DFT results

1. rock-salt chromium monocarbide, under biaxial strain of +1.6% in the (110) plane, other dimensions fixed: DFT (r2SCAN) (remark: without LO-TO splitting) highest optical phonon frequency at Γ 409 cm⁻¹
2. ZrSe2S6 [C2/m]: r²SCAN+D3(BJ) average volume per atom 22.1 Å³ per atom
3. CsBaCO3F [P-6m2]: r²SCAN+D4 frequency of the lowest Γ-point optical mode (negative values denote imaginary frequencies) 69.24 cm⁻¹, ε∞ (isotropic average) 2.442, direction-averaged n(0) 1.563, optical birefringence (extraordinary minus ordinary) -0.099
4. intermetallic NiCu [R-3m]: DFT (LDA) net magnetic moment μ 0.21 μB per atom
5. intermetallic Ti3Fe2Ga3 [P-62m]: DFT (r2SCAN) frequency of the lowest Γ-point optical mode (negative values denote imaginary frequencies) 124.1 cm⁻¹
6. intermetallic Zr2Al3 [Fdd2]: DFT (r2SCAN) ρ 4.699 g/cm³, mean nearest-neighbour distance 2.734 Å, unit cell dimension a 9.595 Å, b lattice parameter 13.95 Å, cell length c 5.565 Å, average of the 15 shortest interatomic distances from the Zr site 3.202 Å; vs experiment: density 4.7 g/cm³ (X-ray density), a = 9.601, b = 13.906, c = 5.574 Å (on the paper's own axes)
7. intermetallic ScW2Al4 [I4/mmm]: SevenNet-0 (machine-learned potential) bulk modulus 145 GPa
8. Ga2AlAsSe3 [Cm]: DFT (r2SCAN) average volume per atom 24.6 Å³ per atom
9. intermetallic La6CuNi3 [Amm2]: DFT (PBEsol) average volume per atom 24.4 Å³ per atom
10. BaHOBr [P6_3mc]: HSEsol+SOC calculated lowest direct band-gap energy E_dir 5.639 eV
11. Sr3Zn2P4 [C2/m]: PET-MAD-S 1.6 (machine-learned potential) bulk modulus 55 GPa
12. CoAsS4 [C2/m]: DFT (r2SCAN) calculated energy gap 0.54 eV
13. CsLi2AsBr6 [R-3]: DFT (r2SCAN) frequency of the lowest Γ-point optical mode (negative values denote imaginary frequencies) 32.24 cm⁻¹, ε∞ (isotropic average) 3.257, direction-averaged n(0) 1.805, optical birefringence (extraordinary minus ordinary) -0.216
14. strontium zinc oxide (Sr3ZnO) [Pm-3m]: rMS-RPBEl DOS within ~0.2 eV of EF 0.825 states/eV per atom
15. intermetallic CaAg2Zn2 [I4/mmm]: SG4 DOS within ~0.2 eV of EF 0.442 states/eV per atom, G_Hill 19.01 GPa, E_Hill 52.07 GPa, c11 72.04 GPa, c12 57.19 GPa, c13 64.68 GPa
16. Ba2ZrS2Te2 [I4/mmm]: DFT (PBEsol) average volume per atom 30.4 Å³ per atom
17. intermetallic WCu5 [R32], at the lattice parameters of WPt5: DFT (PBEsol) calculated energy gap 0.00 eV
18. hafnium tungsten sulfide (HfW2S6) [P-31m]: optPBE-vdW (remark: without LO-TO splitting) highest optical phonon frequency at Γ 357 cm⁻¹
19. Fe3GaPb2 [P6/mmm]: DFT (r2SCAN) average volume per atom 18.6 Å³ per atom
20. ordered Pb2AsCl0.5Br0.5 [P2/m]: HSE12s average volume per atom 30.1 Å³ per atom
21. magnesium zinc telluride (Mg2ZnTe3) [Cc]: r²SCAN+D3(BJ) calculated energy gap 2.56 eV
22. intermetallic CaAgLaGa [F-43m]: DFT (r2SCAN) bulk resistivity at room temperature 40.3 μΩ cm
23. titanium monosulfide (TiS) [P-6m2], [1-100]–[0001] shear strain: +1.5%: MACE-MPA-0 (machine-learned potential) (remark: without LO-TO splitting) highest optical phonon frequency at Γ 300 cm⁻¹
24. Cu2HgSiSe4 [I-42m]: DFT (PBEsol) G_Hill 25.07 GPa, E_Hill 67.14 GPa, c11 92.25 GPa, c12 60.03 GPa, c13 59.17 GPa, c33 84.83 GPa